Simulation summary

* rhombohedral Zn8ScGa15O32 (R-3m): r2SCANh enthalpy of formation -2.11 eV/atom
* rhombohedral SnSb2Te4 (R-3m), treated as non-magnetic: r2SCAN+rVV10 enthalpy of formation -0.18 eV/atom [expt.: SnSb2Te4 (R-3m): formation enthalpy -143.6 kJ/mol (298 K, EMF measurements)]
* monoclinic Cd8Si8Sb15As (C2): HSEsol enthalpy of formation 0.01 eV/atom
* Ba23Sr8ScO32 (P4/mmm): r2SCAN0 enthalpy of formation -2.77 eV/atom
* monoclinic Ag16BiMg8Ga7F56 (C2/m): r2SCAN meta-GGA enthalpy of formation -2.53 eV/atom
* trigonal AlTe (P-3m1): r2SCAN+rVV10 enthalpy of formation -0.43 eV/atom
* monoclinic Y2Fe2Si2B (C2/m): r2SCAN meta-GGA enthalpy of formation -0.57 eV/atom
* griceite (LiF), treated as non-magnetic: r2SCAN meta-GGA enthalpy of formation -3.17 eV/atom [expt.: LiF (rock-salt, Fm-3m): formation enthalpy -146.3 kcal/mol]
* triclinic Sc7NbMo12O48 (P1): HSEsol enthalpy of formation -2.50 eV/atom
* orthorhombic TiTa2B4 (Immm): r2SCAN meta-GGA enthalpy of formation -0.97 eV/atom
* hexagonal Ga4SiC4 (P63mc): r2SCAN meta-GGA enthalpy of formation 0.34 eV/atom
* parkerite-type Rh3Bi2S2: r2SCAN+rVV10 enthalpy of formation -0.43 eV/atom
* In5As3Se3 (Cm): r2SCAN meta-GGA enthalpy of formation -0.51 eV/atom
* tetragonal ordered Ta2Se0.5S0.5 (P4/nmm): rev-vdW-DF2 enthalpy of formation -0.54 eV/atom
* tetragonal Mo2N (I41/amd), treated as non-magnetic: r2SCAN meta-GGA enthalpy of formation -0.32 eV/atom [expt.: Mo2N (I41/amd): formation enthalpy -81.89 kJ/mol, or -0.2829 eV/atom (powder, 298 K, combustion calorimetry)]
* triclinic Sr16SnGe7O32 (P1): r2SCANh enthalpy of formation -2.72 eV/atom
* Ca2AgGa (Amm2): r2SCAN meta-GGA enthalpy of formation -0.38 eV/atom
* hexagonal Ti2TaInC2 (P63/mmc): r2SCAN meta-GGA enthalpy of formation -0.84 eV/atom
* orthorhombic ErNiSi3 (Cmmm): r2SCAN meta-GGA enthalpy of formation -0.71 eV/atom
* orthorhombic Mo3Mn3B4 (Amm2): r2SCAN meta-GGA enthalpy of formation -0.44 eV/atom
* orthorhombic Ce2Ni2Zn (Immm): r2SCAN+rVV10 enthalpy of formation -0.30 eV/atom
* orthorhombic Ga2Sn2S5 (Pna21): r2SCAN meta-GGA enthalpy of formation -0.69 eV/atom
* orthorhombic Sc2InTe4 (Cmcm): r2SCAN+rVV10 enthalpy of formation -1.07 eV/atom
* monoclinic SrFeTeO6 (C2): HSE06 hybrid DFT enthalpy of formation -1.65 eV/atom